Computed values

According to MACE-MPA-0 (machine-learned potential), Mg3SeTe2 (P3m1) has an elastic stiffness coefficient c44 of 11.06 GPa, a Poisson's ratio (Voigt–Reuss–Hill average) of 0.348, a speed of sound (longitudinal, polycrystalline) of 4.077 km/s, a shear sound speed (polycrystalline) of 1.967 km/s and a Debye temperature from elastic constants of 207.8 K.
According to MACE-MPA-0 (machine-learned potential), Nb3TiO8 (C2/m) (biaxial ε∥ = -4.5%, (001) plane) has an atomic volume of 11.4 A^3/atom.
According to PET-OMat-S (machine-learned potential), InGa4AlSb6 (Cm) has a Voigt–Reuss–Hill shear modulus of 25.59 GPa, a VRH Young's modulus of 63.86 GPa, a Poisson's ratio (Voigt–Reuss–Hill average) of 0.248, a Vickers hardness HV from an empirical formula of 3.864 GPa, a speed of sound (longitudinal, polycrystalline) of 3.860 km/s and a shear sound speed (polycrystalline) of 2.235 km/s.
At the PBE level, CoNi2Cu (R3m) (-2.4% uniaxial strain parallel to [11-20]) shows a net magnetization of 0.68 μ_B/atom.
At the PET-OMAD-S (machine-learned potential) level, hcp magnesium (P6_3/mmc) (remark: without LO-TO splitting) shows a top zone-centre optical mode of 251 1/cm. Experiment gives Mg (P63/mmc) a highest zone-centre phonon of 7.23 THz (hcp, 290 K, Γ3+ mode, from force-constant fit to measured phonon data).
According to SevenNet-0 (machine-learned potential), TaNi3 (Pmmn) (+1% uniaxial strain parallel to [001]) has an E(ε) − E(0) of 0.605 meV/atom and a stress along the uniaxial loading direction (positive for tension) of 1.588 GPa.
At the PBEsol level, RuNiAl2 (P4/mmm) (biaxial ε∥ = +2%, (110) plane) shows a (110) out-of-plane strain of -1.187 %.
At the LDA level, LiCdAuSn (F-43m) shows an electronic DOS in a window of about ±0.2 eV centered on the Fermi energy of 0.240 states/eV per atom and a ⟨vF⟩ of 10.44 10⁵ m/s.
According to TPSS, NaLiTa2S6 (Cmmm) has a calculated energy gap of 0.00 eV.
At the r2SCAN level, PVO4 (Cmmm) shows a net magnetization of 0.00 μ_B/atom.
At the PBEsol level, ZrCrN2 (P-6m2) (remark: not the ground state) shows a heat of formation of -1.04 eV/atom.
According to HSEsol, Mn2ZnO4 (I41/a) (remark: not the ground state) has a calculated energy gap of 2.38 eV. In experiments on Mn2ZnO4 (spinel, I41/amd), the band gap is 1.7 eV (p-type).
At the PBEsol level, CuPt-ordered GaAlAs2 (R3m) shows a calculated min. direct gap of 0.592 eV.
At the PBEsol level, SrPbTi2O6 (I-42m) (at a pressure of 12 GPa) shows a ΔV/V0 of -5.549 %.
According to PBEsol, InGaP2 (Pmn2_1) (-1% uniaxial strain parallel to [100]) has a longest In–neighbour distance in the first coordination sphere of 2.544 Å and an avg. transverse strain εT of 0.248 %.
According to r2SCAN, Hf3VN4 (Pm-3m) (using the Hf3TiN4 cell parameters) (remark: doubtful) has a maximum spin magnetic moment on a single atom of 2.212 Bohr magnetons, a Poisson's ratio (Voigt–Reuss–Hill average) of 0.231, a speed of sound (longitudinal, polycrystalline) of 6.603 km/s, a shear sound speed (polycrystalline) of 3.906 km/s and a Debye temperature from elastic constants of 577.8 K.
At the HSE06 level, ZrTiS4 (P-3m1) (+2.4% biaxial strain in the (0001) plane, other dimensions held) (remark: doubtful: the step to a band edge, which was taken from another method's bands, may not hold here) shows a calculated energy gap of 0.92 eV.
At the GFN1-xTB (tight binding) level, boron nitride (P6_3/mmc) shows an atomic volume of 9.2 A^3/atom. Measurements on it find a volume of 9.04 Å³/atom (diffraction).
At the r2SCAN level, TaNbC2 (P4/mmm) shows an atomic volume of 11.2 A^3/atom.
According to PBEsol, Ca2Y2CP2 (P-6m2) has a heat of formation of -0.64 eV/atom.
According to PBEsol, Li2TaNbO6 (P4/mmm) has an atomic volume of 12.1 A^3/atom.
At the PBE level, 1T-lithium vanadium disulfide (remark: not the ground state) shows an atomic volume of 15.9 A^3/atom. In experiments on LiVS2 (P-3m1), the volume is 15.19 Å³/atom (diffraction).
At the PBEsol level, TiSi3O8 (P-4m2) (+2% uniaxial strain along [001]) shows an atomic volume of 18.8 A^3/atom.
At the PBEsol level, BaPbSn2O6 (P4/mmm) shows a Voigt–Reuss–Hill shear modulus of 90.35 GPa, a VRH Young's modulus of 227.5 GPa, an elastic stiffness coefficient c11 of 285.5 GPa, an elastic stiffness coefficient c12 of 94.61 GPa and an elastic stiffness coefficient c13 of 91.15 GPa.